Computed values

| Compound | Space group | System | observed | Method | Result |
|---|---|---|---|---|---|
| B1 HoN | - | - | a = 4.875 Å (NaCl type), density = 10.26 g/cm³ (cubic, theoretical) | PBEsol | lattice constant a 4.780 Å; ρ_calc 10.88 g/cm³; average nearest-neighbor distance 2.390 Å; shortest interatomic distance 2.390 Å |
| 3R-ZnIn2S4 | - | - | a = 3.85, c = 37.1 Å (In2ZnS4 type, rhombohedral (hR7)), density = 4.38 g/cm³ ((III)a layered polytype) | PBE+D3(BJ) | lattice constant a 3.883 Å; c-axis lattice parameter 36.50 Å; ρ_calc 4.423 g/cm³; average nearest-neighbor distance 2.445 Å; average interlayer distance d 12.17 Å |
| Pb3SnO4 | P4mm | copper substituting for tin (Cu_Sn), 1 out of 4 | - | rev-vdW-DF2 | lattice constant a 3.971 Å; c-axis lattice parameter 9.987 Å; mean dopant-site bond length (CN = 4) 1.983 Å; relative variation of the volume per atom -0.826 % |
| NbN | Amm2 | -1.2% biaxial strain in the (10-10) plane | - | PBE | lattice constant a 2.846 Å; lattice parameter b 2.924 Å; c-axis lattice parameter 5.163 Å |
| LiBa3N | P63/mmc | - | a = 8.182, c = 6.922 Å (powder X-ray diffraction) | r2SCAN | lattice constant a 8.272 Å; c-axis lattice parameter 6.872 Å |
| CaZrPt6 | P4/mmm | - | - | PBE | lattice constant a 4.077 Å; c-axis lattice parameter 8.111 Å; ρ_calc 16.03 g/cm³; average nearest-neighbor distance 2.839 Å; average distance between Ca and its 12 nearest neighbours 2.912 Å |
| Ge2SbAlTe5 | P3m1 | iodine substituting for tellurium (I_Te) (next to 6 Ge), 1 out of 20 | - | rev-vdW-DF2 | lattice constant a 4.188 Å; c-axis lattice parameter 17.07 Å; mean dopant-site bond length (CN = 6) 3.116 Å; relative variation of the volume per atom 0.895 % |
| Sr2HfRuO6 | I4/m | chlorine substituting for oxygen (Cl_O) (6-fold site), Cl doping level: 16.7% | - | PBE | lattice constant a 5.696 Å; c-axis lattice parameter 9.588 Å; mean dopant-site bond length (CN = 2) 2.668 Å; relative variation of the volume per atom 18.34 % |
| MnFe2Ni | P4mm | - | - | r2SCAN | lattice constant a 2.857 Å; c-axis lattice parameter 5.905 Å; ρ_calc 7.762 g/cm³; average nearest-neighbor distance 2.477 Å; average distance between Ni and its 8 nearest neighbours 2.504 Å |
| MoSSe | P-6m2 | nitrogen substituting for sulfur (N_S), N doping level: 25% | - | PBE+D3(BJ) | lattice constant a 3.180 Å; c-axis lattice parameter 12.11 Å; mean dopant-site bond length (CN = 3) 2.056 Å; relative variation of the volume per atom -4.315 % |
| Si2GeSn | Pmma | As substituting for Sn, 25% As | - | LDA | lattice constant a 3.977 Å; lattice parameter b 4.031 Å; c-axis lattice parameter 11.38 Å; mean dopant-site bond length (CN = 4) 2.560 Å; relative variation of the volume per atom -2.051 % |
| MoCoNi3Si7 | R3m | germanium substituting for silicon (Ge_Si) (site 5 of 7), 1 out of 21 | - | r2SCAN | lattice constant a 3.785 Å; c-axis lattice parameter 38.66 Å; mean dopant-site bond length (CN = 4) 2.383 Å; relative variation of the volume per atom 0.759 % |
| Sn3Ge3N8 | Pm | aluminum substituting for tin (Al_Sn) (site 2 of 3), 1 out of 6 | - | LDA | lattice constant a 8.299 Å; lattice parameter b 3.195 Å; c-axis lattice parameter 8.410 Å; mean dopant-site bond length (CN = 4) 1.848 Å; relative variation of the volume per atom -2.009 % |
| ZrTa2C3 | P-3m1 | - | - | PBE | lattice constant a 3.213 Å; c-axis lattice parameter 7.881 Å |
| TiSiC2 | P63mc | antimony substituting for titanium (Sb_Ti), Sb doping level: 25% | - | PBEsol | lattice constant a 3.226 Å; c-axis lattice parameter 10.62 Å; relative variation of the volume per atom 3.590 % |
| SiSSe | P3m1 | Al substituting for Si, 1 in 9 | - | PBE+D3(BJ) | lattice constant a 3.360 Å; c-axis lattice parameter 5.950 Å; mean dopant-site bond length (CN = 6) 2.460 Å; relative variation of the volume per atom 0.633 % |